Simulation summary

Q: What does HSE06 give for a neutral H interstitial in BaAu2O2 (I41/amd) (30-atom cell)?
A: The calculated widest DOS gap near the Fermi level EF is 0.833 eV, the calculated gap between the highest occupied and lowest unoccupied levels is 0.762 eV, the total magnetic moment per cell is 1 Bohr magnetons and the maximum local spin moment is 0.148 Bohr magnetons.

Task: estimate the HSE06 result for Sb substituting for As (site 3 of 5) in In4Ga2PAs5 (Pmm2) (1 in 10).
Answer: calculated widest DOS gap near the Fermi level EF 0.554 eV and calculated gap between the highest occupied and lowest unoccupied levels 0.554 eV

Q: What does HSE06 give for a neutral S vacancy (next to 6 Pb) in MgPb2S2Se (P3m1) (24-atom cell)?
A: The calculated widest DOS gap near the Fermi level EF is 0.950 eV and the calculated gap between the highest occupied and lowest unoccupied levels is 0.950 eV.

Q: What does r²SCAN+D3(BJ) give for Sb2Se2Te (R3m)?
A: The calculated widest DOS gap near the Fermi level EF is 0.543 eV and the calculated gap between the highest occupied and lowest unoccupied levels is 0.543 eV.

Task: estimate the r2SCAN result for substitutional Bi on the Te site in BaH2TeO2F4 (Pmn2_1) (1 in 4).
Answer: calculated widest DOS gap near the Fermi level EF 4.413 eV and calculated gap between the highest occupied and lowest unoccupied levels 0.735 eV
Experimentally, undoped BaH2TeO2F4 (Pmn21) has an optical gap of 5.9 eV.

Task: estimate the r2SCAN result for a neutral Ga-site vacancy in In3GaP4 (Pmm2) (32-atom cell) (remark: doubtful: the moment doesn't fit the electron count, so bands are partly filled on this k-mesh).
Answer: calculated widest DOS gap near the Fermi level EF 0.955 eV and calculated gap between the highest occupied and lowest unoccupied levels 0.000 eV
Experimentally, In0.75Ga0.25P (P63mc) has a band gap of 1.6 eV (nanostructure, 10 K, photoluminescence assigned to band-to-band emission).

Q: What does HSE06@PBE give for substitutional Hf on the Zr site in polar orthorhombic ZrO2 (1 in 8)?
A: The calculated widest DOS gap near the Fermi level EF is 5.866 eV and the calculated gap between the highest occupied and lowest unoccupied levels is 5.866 eV.
In experiments on undoped ZrO2 (phase not stated), the band gap is 5.8 eV.

Q: What does r²SCAN+rVV10 give for substitutional Li on the Mg site in MgLa2GeO6 (R-3) (1 in 7)?
A: The calculated widest DOS gap near the Fermi level EF is 4.863 eV and the calculated gap between the highest occupied and lowest unoccupied levels is 0.000 eV.

Task: estimate the r2SCAN result for substitutional Sn on the Sb site (next to 4 Al) in InAl3P2Sb2 (R3m) (1 in 8) (remark: doubtful: the moment doesn't fit the electron count, so bands are partly filled on this k-mesh).
Answer: calculated widest DOS gap near the Fermi level EF 0.373 eV and calculated gap between the highest occupied and lowest unoccupied levels 0.000 eV

Q: What does LDA give for a neutral K antisite on the Cs site in CsKPdH2 (I4mm) (25-atom cell)?
A: The calculated widest DOS gap near the Fermi level EF is 0.975 eV and the calculated gap between the highest occupied and lowest unoccupied levels is 0.975 eV.

Q: What does TASK give for N5S5Cl (C2/c)?
A: The calculated widest DOS gap near the Fermi level EF is 1.663 eV and the calculated gap between the highest occupied and lowest unoccupied levels is 1.663 eV.

Task: estimate the r2SCAN result for Ga5AlSb6 (Pmm2).
Answer: calculated widest DOS gap near the Fermi level EF 0.615 eV and calculated gap between the highest occupied and lowest unoccupied levels 0.615 eV

Q: What does r2SCAN give for KThCuS3 (Cmcm)?
A: The calculated widest DOS gap near the Fermi level EF is 2.259 eV and the calculated gap between the highest occupied and lowest unoccupied levels is 2.259 eV.
When it is measured, the optical gap is 2.95 eV (at an unstated temperature, by optical spectroscopy).

Q: What does TM give for Fr3LuF6 (I4/m)?
A: The calculated widest DOS gap near the Fermi level EF is 4.462 eV and the calculated gap between the highest occupied and lowest unoccupied levels is 4.462 eV.

Q: What does N12-SX give for a neutral Li self-interstitial in Na2Li2ZrO4 (C2/m) (27-atom cell) (remark: doubtful: the moment doesn't fit the electron count, so bands are partly filled on this k-mesh)?
A: The calculated widest DOS gap near the Fermi level EF is 3.785 eV, the calculated gap between the highest occupied and lowest unoccupied levels is 0.157 eV, the total magnetic moment per cell is 0.802 Bohr magnetons and the maximum local spin moment is 0.040 Bohr magnetons.

Q: What does HSE06 give for substitutional Nb on the Os site in OsClBr3 (Cc) (1 in 6)?
A: The calculated widest DOS gap near the Fermi level EF is 0.957 eV, the calculated gap between the highest occupied and lowest unoccupied levels is 0.957 eV, the total magnetic moment per cell is 9 Bohr magnetons and the maximum local spin moment is 1.278 Bohr magnetons.